Calculated properties

r2SCAN shifted to the HSE06 gap gives Pt2Ga2O7 (Fd-3m) a zero-frequency electronic refractive index of 2.50, a high-frequency dielectric constant of 6.25, a refractive index at a wavelength of 589 nm of 2.60, an Abbe number of 21, a direct absorption edge (α = 1 μm⁻¹) of 4.41 eV and a calculated energy difference ΔE (absorption onset minus band gap) of 0.04 eV.

r2SCAN shifted to the HSE06 gap gives Rb₂SbB₃O₈ (P2₁/c, monoclinic) a zero-frequency electronic refractive index of 1.64, a high-frequency dielectric constant of 2.67, a refractive index at a wavelength of 589 nm of 1.65, a double refraction at long wavelengths of 0.051, a refractive-index anisotropy at 589 nm of 0.054 and an Abbe number of 63.

r2SCAN+U+rVV10 shifted to the HSE06 gap predicts that Ti3TeI4Br3 (P3m1) has a zero-frequency electronic refractive index of 2.39, a high-frequency dielectric constant of 5.71, a refractive index at a wavelength of 589 nm of 2.74, a double refraction at long wavelengths of 0.140, a refractive-index anisotropy at 589 nm of 0.285 and a direct absorption edge (α = 1 μm⁻¹) of 2.21 eV.

r2SCAN+rVV10 shifted to the HSE06 gap gives K₃Y₂NpTe₆ (C2/m, monoclinic) a zero-frequency electronic refractive index of 2.42, a high-frequency dielectric constant of 5.85, a refractive index at a wavelength of 589 nm of 2.69, a double refraction at long wavelengths of 0.205, a refractive-index anisotropy at 589 nm of 0.425 and a direct absorption edge (α = 1 μm⁻¹) of 2.28 eV.

r2SCAN shifted to the HSE06 gap gives TlIO4 (I41/a) a zero-frequency electronic refractive index of 2.00, a high-frequency dielectric constant of 4.00, a refractive index at a wavelength of 589 nm of 2.10, a double refraction at long wavelengths of 0.013, a refractive-index anisotropy at 589 nm of 0.025 and an Abbe number of 12.

r2SCAN+rVV10 shifted to the HSE06 gap predicts that C₁₈H₄₈GeSi₃Sn (R3, rhombohedral) has a zero-frequency electronic refractive index of 1.68, a high-frequency dielectric constant of 2.82, a refractive index at a wavelength of 589 nm of 1.71, a double refraction at long wavelengths of 0.011, a refractive-index anisotropy at 589 nm of 0.014 and an Abbe number of 33.

r2SCAN+U shifted to the HSE06 gap gives FeCrO₃ (R-3, rhombohedral) a zero-frequency electronic refractive index of 2.36, a high-frequency dielectric constant of 5.58, a refractive index at a wavelength of 589 nm of 2.52, a double refraction at long wavelengths of 0.052, a refractive-index anisotropy at 589 nm of 0.070 and an Abbe number of 8.8.

r2SCAN+rVV10 shifted to the HSE06 gap predicts that USn₂S₄ (Pbam, orthorhombic) has a zero-frequency electronic refractive index of 2.71, a high-frequency dielectric constant of 7.33, a refractive index at a wavelength of 589 nm of 2.99, a double refraction at long wavelengths of 0.301, a refractive-index anisotropy at 589 nm of 0.523 and a direct absorption edge (α = 1 μm⁻¹) of 1.70 eV.

r2SCAN shifted to the HSE06 gap predicts that GaMoO4F (P4/nmm) has a zero-frequency electronic refractive index of 1.94, a high-frequency dielectric constant of 3.75, a refractive index at a wavelength of 589 nm of 1.98, a double refraction at long wavelengths of 0.099, a refractive-index anisotropy at 589 nm of 0.110 and an Abbe number of 30.

r2SCAN+U+rVV10 shifted to the HSE06 gap predicts that C₆H₁₃Cl₂Fe₂NO₁₁ (Cc, monoclinic) has a zero-frequency electronic refractive index of 1.65, a high-frequency dielectric constant of 2.71, a refractive index at a wavelength of 589 nm of 1.68, a double refraction at long wavelengths of 0.039, a refractive-index anisotropy at 589 nm of 0.050 and an Abbe number of 22.

r2SCAN+rVV10 shifted to the HSE06 gap gives FrBi2Cl7 (Cmmm) a zero-frequency electronic refractive index of 2.10, a high-frequency dielectric constant of 4.41, a refractive index at a wavelength of 589 nm of 2.24, a double refraction at long wavelengths of 0.103, a refractive-index anisotropy at 589 nm of 0.216 and an Abbe number of 8.3.

r2SCAN+rVV10 shifted to the HSE06 gap predicts that Rb₂SnAsH (P2₁/m, monoclinic) has a zero-frequency electronic refractive index of 2.48, a high-frequency dielectric constant of 6.16, a refractive index at a wavelength of 589 nm of 2.88, a double refraction at long wavelengths of 0.546, a refractive-index anisotropy at 589 nm of 1.069 and a direct absorption edge (α = 1 μm⁻¹) of 1.18 eV.

r2SCAN shifted to the HSE06 gap gives silver(I) phosphate (Ag₃PO₄) (Pmn2₁, orthorhombic) a zero-frequency electronic refractive index of 1.93, a high-frequency dielectric constant of 3.73, a refractive index at a wavelength of 589 nm of 2.01, a double refraction at long wavelengths of 0.037, a refractive-index anisotropy at 589 nm of 0.062 and a direct absorption edge (α = 1 μm⁻¹) of 2.58 eV. Experimentally, Ag3PO4 (P-43n) has a refractive index of 1.975 (powder, at 589 nm, grain immersion in index oils).

r2SCAN shifted to the HSE06 gap gives RbLiAc₂O₄ (Cmcm, orthorhombic) a zero-frequency electronic refractive index of 1.85, a high-frequency dielectric constant of 3.43, a refractive index at a wavelength of 589 nm of 1.88, a double refraction at long wavelengths of 0.014, a refractive-index anisotropy at 589 nm of 0.016 and an Abbe number of 37.

r2SCAN+rVV10 shifted to the HSE06 gap predicts that Ba₂AuN (R-3m, rhombohedral) has a zero-frequency electronic refractive index of 3.24, a high-frequency dielectric constant of 10.5, a refractive index at a wavelength of 589 nm of 3.89, a double refraction at long wavelengths of 0.023, a refractive-index anisotropy at 589 nm of 0.597 and a direct absorption edge (α = 1 μm⁻¹) of 1.12 eV.

r2SCAN+rVV10 shifted to the HSE06 gap gives Pb2Te3 (C2/c) a zero-frequency electronic refractive index of 4.28, a high-frequency dielectric constant of 18.3, a refractive index at a wavelength of 589 nm of 5.29, a double refraction at long wavelengths of 0.490, a refractive-index anisotropy at 589 nm of 0.775 and a direct absorption edge (α = 1 μm⁻¹) of 0.88 eV.

r2SCAN+rVV10 shifted to the HSE06 gap gives SnGe₂Te₂Se (Cmc2₁, orthorhombic) a zero-frequency electronic refractive index of 3.66, a high-frequency dielectric constant of 13.4, a refractive index at a wavelength of 589 nm of 4.76, a double refraction at long wavelengths of 1.660, a refractive-index anisotropy at 589 nm of 3.441 and a direct absorption edge (α = 1 μm⁻¹) of 1.45 eV.

r2SCAN+rVV10 shifted to the HSE06 gap gives C₁₄H₃₂I₄P₂Se₂ (P-1, triclinic) a zero-frequency electronic refractive index of 2.00, a high-frequency dielectric constant of 3.98, a refractive index at a wavelength of 589 nm of 2.14, a double refraction at long wavelengths of 0.688, a refractive-index anisotropy at 589 nm of 0.957 and a direct absorption edge (α = 1 μm⁻¹) of 3.31 eV.

r2SCAN shifted to the HSE06 gap with spin–orbit coupling gives HgGaAlTe₄ (I-4, tetragonal) a zero-frequency electronic refractive index of 2.98, a high-frequency dielectric constant of 8.89, a refractive index at a wavelength of 589 nm of 3.62, a double refraction at long wavelengths of 0.047, a refractive-index anisotropy at 589 nm of 0.056 and a direct absorption edge (α = 1 μm⁻¹) of 1.77 eV.

r2SCAN shifted to the HSE06 gap with spin–orbit coupling predicts that Li₂Tl₃Br₅ (Immm, orthorhombic) has a zero-frequency electronic refractive index of 2.18, a high-frequency dielectric constant of 4.77, a refractive index at a wavelength of 589 nm of 2.31, a double refraction at long wavelengths of 0.052, a refractive-index anisotropy at 589 nm of 0.081 and a direct absorption edge (α = 1 μm⁻¹) of 3.08 eV.

r2SCAN+rVV10 shifted to the HSE06 gap gives K₂AcPuS₄ (P2/m, monoclinic) a zero-frequency electronic refractive index of 2.07, a high-frequency dielectric constant of 4.28, a refractive index at a wavelength of 589 nm of 2.15, a double refraction at long wavelengths of 0.151, a refractive-index anisotropy at 589 nm of 0.197 and a direct absorption edge (α = 1 μm⁻¹) of 2.86 eV.

r2SCAN shifted to the HSE06 gap predicts that potassium metaarsenate (KAsO₃) (Pbcn, orthorhombic) has a zero-frequency electronic refractive index of 1.64, a high-frequency dielectric constant of 2.70, a refractive index at a wavelength of 589 nm of 1.66, a double refraction at long wavelengths of 0.067, a refractive-index anisotropy at 589 nm of 0.069 and an Abbe number of 49.

r2SCAN+rVV10 shifted to the HSE06 gap predicts that C₉H₂₁P (P-1, triclinic) has a zero-frequency electronic refractive index of 1.63, a high-frequency dielectric constant of 2.66, a refractive index at a wavelength of 589 nm of 1.65, a double refraction at long wavelengths of 0.024, a refractive-index anisotropy at 589 nm of 0.026 and an Abbe number of 49.

r2SCAN shifted to the HSE06 gap predicts that BaZnO2 (Pnma) has a zero-frequency electronic refractive index of 1.93, a high-frequency dielectric constant of 3.74, a refractive index at a wavelength of 589 nm of 1.98, a double refraction at long wavelengths of 0.041, a refractive-index anisotropy at 589 nm of 0.046 and an Abbe number of 30.